monoclinic NaGaAs (C2/m), (001) facet, film 14.2 angstroms in thickness
functional: vdW-DF-C09
electron affinity χ: 2.27 eV

orthorhombic BaMg₆Ag₂Au₂ (Amm2)
functional: r²SCAN
volume: 22.1 Å3/atom

monoclinic SnBiSbTe₄ (P2/m)
functional: rVV10
ΔEf: -0.21 eV atom⁻¹

plattnerite (PbO₂), strontium dopant on a lead site (Sr_Pb), 1 of 8 replaced
functional: r²SCAN
M_tot per cell: 2.074 Bohr magnetons
maximum local spin moment: 0.534 Bohr magnetons

orthorhombic Gd₃SbO₇ (Cmcm)
functional: PBEsol
maximum local spin moment: 6.869 Bohr magnetons

orthorhombic Sn₂STe (Pmc2₁), antimony dopant on a tellurium site (Sb_Te), 1 of 8 replaced
functional: HSE06
remark: doubtful
ΔE_sub: 1.14 eV

triclinic CsInBr₃ (P-1), (010) facet, film 15.0 angstroms in thickness
functional: TPSS
electron affinity χ: 2.89 eV

tetragonal La₂ZnIn (P4/mmm)
functional: PBEsol
elastic modulus C13: 45.34 GPa
elastic modulus C33: 63.70 GPa
elastic modulus C44: 38.01 GPa
polycrystalline Poisson's ratio ν (Hill average): 0.309
speed of sound (longitudinal, polycrystalline): 3.428 km/s
transverse elastic wave velocity in the polycrystal: 1.803 km/s

hexagonal HfZrAsP (P-6m2)
functional: HSE06
electronic density of states near the Fermi level (within about 0.2 eV): 0.220 states/eV per atom

La4Zn8In3Ga (Fmm2)
functional: r²SCAN
average distance from Ga to its 4 nearest neighbors: 2.723 Å

rhombohedral KLaSSe (R3m), (11-20) facet, film 4.3 angstroms in thickness
functional: PET-MAD-S 1.6 (machine-learned potential)
surface formation energy: 0.58 J/m2

monoclinic Sr₂Pd₂Zn₃ (C2/m)
functional: PBEsol
lowest optical phonon frequency at Γ (imaginary shown as negative): 68.42 cm⁻¹

monoclinic ScIn₆GaN₈ (C2/m), neutral antisite scandium on the indium sublattice (Sc_In) (site 3 of 3), vs. pure elements, 32 atoms/cell
functional: PET-MAD-S 1.6+D3(BJ) (machine-learned potential)
formation enthalpy: -4.32 eV

tetragonal In₄GaP₄As (I-4m2)
functional: PET-MAD-S 1.6 (machine-learned potential)
volume: 25.1 Å3/atom

monoclinic Ag₃TeSe₂SF (Cm)
functional: r²SCAN
hole effective mass mh* harmonically averaged over directions: 0.663 m_e
median of the optical transition energies: 4.266 eV
ΔH_mix relative to Ag₃TeS₃F (R3m) and Ag₃TeSe₃F (R3m): 0.594 meV per atom

orthorhombic CoNiAg₁₄ (Cmmm)
functional: r²SCAN
electronic density of states near the Fermi level (within about 0.4 eV): 0.351 states/eV per atom
spin polarisation in the vicinity of the Fermi level: -1.43 %
maximum local spin moment: 1.984 Bohr magnetons

Ta5Mo2, (0001) film, about 13 Å thick ({111} on the underlying cubic axes), with W for the outermost Ta
functional: MS0
electronic density of states near the Fermi level (within about 0.2 eV): 0.929 states/eV per atom

antiperovskite Co₃PdN
functional: PBEsol
electronic density of states near the Fermi level (within about 0.4 eV): 1.091 states/eV per atom
spin polarisation in the vicinity of the Fermi level: -57.87 %
maximum local spin moment: 1.506 Bohr magnetons
measured: Co3PdN (Pm-3m): ordered moment 1.2 μB (film, for Co, magnetometry)

Zr2Rh2Ag (P4/mbm), Hf substituting for Zr, 1 in 12
functional: r²SCAN
length of lattice vector a: 7.533 Å
unit cell dimension c: 3.193 Å
avg. dopant–NN distance (6 neighbors): 2.720 Å
atomic volume change ΔΩ/Ω0: -0.157 %

tetragonal Sc₅SnBi₄ (I4/m)
functional: PBEsol
volume: 25.9 Å3/atom

alpha-quartz SiO₂ (P3₂21)
functional: MVS
computed VBM–CBM gap: 7.11 eV
measured: band gap 8.9 eV (α-quartz)

LaCuAlSi2 (I-4m2)
functional: PBEsol
bulk modulus B: 102 GPa

rhombohedral YTl₂InBr₆ (R3), cadmium dopant on a thallium site (Cd_Tl) (site 2 of 2), 1 of 6 replaced
functional: LDA
M_tot per cell: 0.965 Bohr magnetons
maximum local spin moment: 0.230 Bohr magnetons

monoclinic Y₂Sc₃In₃N₈ (C2/m), germanium dopant on a nitrogen site (Ge_N) (site 3 of 5), 1 of 16 replaced
functional: r²SCAN
computed energy gap between occupied and unoccupied states: 0.097 eV